{"formula": "intermetallic Sr2AgMg", "sg": "#38", "xc": "DFT-LDA", "volume per atom [Å^3/atom]": 32.2}
{"formula": "lanthanum manganese silicide LaMnSi", "sg": "#129", "xc": "vdW-DF-cx", "near-Fermi-level density of states (DOS, window half-width ≈ 0.2 eV) [states/eV per atom]": 0.669, "spin polarization near EF [%]": -53.37, "largest single-site spin moment (m_max) [μB]": 2.073, "experiment": "ordered moment 3.27 μB (powder, for Mn, 1.4 K, neutron diffraction)"}
{"formula": "SnPbAuCl7", "sg": "P1", "xc": "hybrid DFT (HSE06)", "calculated band gap Eg [eV]": 2.10}
{"formula": "Cl2 F2 V1", "sg": "#13", "case": "at 6 GPa", "xc": "r2SCAN+D3(BJ)", "remark": "without LO-TO splitting", "ω_max(Γ) [cm-1]": 603}
{"formula": "intermetallic MgTiAuLi", "sg": "#216", "xc": "TM", "hole effective mass (harmonic mean over directions) [m_0]": 1.437}
{"formula": "PtAg8", "sg": "I4/mmm", "xc": "DFT (r2SCAN)", "remark": "doubtful: the k-mesh, or the interpolation on it, may be too coarse", "unit-cell parameter a [Å]": 8.670, "lattice parameter c [Å]": 4.062}
{"formula": "1T-palladium diselenide", "case": "at 20 GPa", "xc": "DFT (r2SCAN)", "wavenumber of the lowest-lying optical phonon at the Brillouin zone centre (negative if imaginary) [cm-1]": 119.0}
{"formula": "As1 Cd2 Ge2 P3", "sg": "#5", "xc": "evGW@r2SCAN", "calculated Eg^dir [eV]": 1.425}
{"formula": "Ge3 Pb2 Si1", "sg": "#8", "xc": "SOGGA", "volume per atom [Å^3/atom]": 27.2}
{"formula": "intermetallic IrPt", "sg": "#123", "xc": "hybrid DFT (HSE06)", "remark": "doubtful", "average Fermi velocity [10⁵ m/s]": 5.148}
{"formula": "V2WMo", "sg": "Fm-3m", "xc": "hybrid DFT (HSE06)", "wavenumber of the lowest-lying optical phonon at the Brillouin zone centre (negative if imaginary) [cm-1]": 184.4}
{"formula": "barium cobalt nickel phosphide BaCoNiP2", "sg": "#119", "xc": "DFT (PBEsol)", "wavenumber of the lowest-lying optical phonon at the Brillouin zone centre (negative if imaginary) [cm-1]": 100.9}